crystal, symmetry, case, functional, remark, result, experiment
Zr₃TiO₈, I4̄2m, +1.5% isotropic strain within the (001) plane, r2SCANh, -, calculated smallest valence-to-conduction band gap at the same k-point 4.700 eV, -
Y2Zr2O7, Fd-3m, "-2.4% biaxial strain in the (001) plane, other dimensions held", PBE0@PBE, -, calculated Eg 5.18 eV, -
ScSb₃Se₃Te₃, -, free-standing 2D crystal, GGA-PBEsol, -, calculated smallest valence-to-conduction band gap at the same k-point 1.225 eV, -
B1 KF, -, "+1.5% strain along the [111] axis, no transverse cell relaxation", PBE+D3(BJ), -, strain energy 0.667 meV atom⁻¹; uniaxial tensile stress (negative in compression) 0.743 GPa, -
Mo₂GeSi₃, Amm2, -0.8% strain applied along the [100] axis, r²SCAN, -, longest Mo bond length in the first coordination shell 2.714 angstrom; mean ε_trans 0.109 %, -
Zn₆S₃SeTe₂, P3m1, -1.6% isotropic strain within the (0001) plane, HSE06@PBE, -, calculated smallest valence-to-conduction band gap at the same k-point 1.135 eV, -
Hg2ZnTe3, C2, +1% uniaxial strain along [100], HSE, -, calculated smallest valence-to-conduction band gap at the same k-point 1.420 eV, -
NbC, P6₃/mmc, -, r²SCAN, -, "near-Fermi-level density of states (DOS, window half-width ≈ 0.2 eV) 0.216 states/eV per atom", -
TiTaNb5N7, I4mm, -, r2SCAN+rVV10, -, "near-Fermi-level density of states (DOS, window half-width ≈ 0.4 eV) 0.417 states/eV per atom", -
KBiTe₂, R3̄m, -, GGA-PBEsol, -, calculated smallest valence-to-conduction band gap at the same k-point 1.151 eV, -
Mg₂SSe, P4̄m2, "(001) in-plane biaxial strain of +3.6%, no out-of-plane cell relaxation", GGA-PBE, -, lowest q = 0 optical phonon frequency ν_opt (minus sign if imaginary) 113.3 1/cm; mean clamped-ion dielectric constant 4.366; directionally averaged long-wavelength refractive index 2.089; optical birefringence (extraordinary minus ordinary) -0.005, -
W₃MoO₁₂, Amm2, -, HSE06@PBE, "doubtful: the step to a band edge, which was taken from another method's bands, may not hold here", calculated Eg 1.88 eV, -
Li₂TaNbO₆, R3̄, +3% isotropic strain within the (0001) plane, SevenNet-l3i5 (machine-learned potential), -, strain energy 13.26 meV atom⁻¹; average in-plane stress (tensile positive) 6.150 GPa, -
SrHfRu₂Ge₂, Pmn2₁, -1% strain applied along the [010] axis, PET-OMAD-S (machine-learned potential), -, average volume per atom 18.2 Å^3/atom, -
Si₂CGe, P3m1, -, LDA, -, "near-Fermi-level density of states (DOS, window half-width ≈ 0.2 eV) 0.191 states/eV per atom", -
HgPbS2, P4/mmm, -, PBE+D3(BJ), -, "near-Fermi-level density of states (DOS, window half-width ≈ 0.2 eV) 0.216 states/eV per atom; Fermi velocity averaged over the Fermi surface 7.203 10⁵ m/s", -
GeSi₉, Cm, -, GFN1-xTB (tight binding), -, harmonic mean of the directional hole effective masses 0.282 m_e; shear modulus (VRH average) 45.29 GPa; isotropic Young's modulus in the Voigt–Reuss–Hill (VRH) scheme 114.9 GPa; polycrystalline Poisson's ratio ν (Hill average) 0.269; Vickers hardness (empirical model) 6.838 GPa, -
AuLuCl₄, C2/m, -, RPBE, -, effective mass of electrons 0.76 m_e, -
WMoS₂Se₂, P3m1, +1% isotropic strain within the (0001) plane, r2SCAN+rVV10, -, average volume per atom 19.6 Å^3/atom, -
In₂Ga₃AlAs₆, P1, -2.4% isotropic strain within the (001) plane, GGA-PBEsol, doubtful: it relaxed to a cell whose proportions differ from the given one's by over 8%, harmonic mean of the directional hole effective masses 0.070 m_e; strain energy 13.63 meV atom⁻¹; average in-plane stress (tensile positive) -3.784 GPa, -
Sr2TiRuO6, P4/mmm, on the lattice of Ba2TiRuO6, GGA-PBE, -, "near-Fermi-level density of states (DOS, window half-width ≈ 0.2 eV) 0.383 states/eV per atom; maximum site-projected spin moment 0.175 μB", -
BaSrHfTiO₆, P4₂/mmc, -, MACE-MPA-0 (machine-learned potential), -, K0 166 GPa, -
delta-NbN, -, -, GGA-PBE, -, formation enthalpy -0.99 eV/atom, NbN (hexagonal): formation enthalpy -56.8 kcal/mol
bcc Co, -, -, optB86b-vdW, -, "near-Fermi-level density of states (DOS, window half-width ≈ 0.2 eV) 1.521 states/eV per atom; Fermi velocity averaged over the Fermi surface 3.097 10⁵ m/s; spin polarization near the Fermi level -81.19 %; maximum site-projected spin moment 1.693 μB", "Co (Im-3m): ordered moment 1.7 μB (film, for Co)"